Simulation summary

G0W0 from PBE run on SnNb2O6 (space group C2/c), on the r2SCAN structure finished: calculated band gap = 3.07 eV [measured: band gap = 2.4 eV]
BLYP run on antifluorite Mg2Ge finished: volume = 22.6 Å3/atom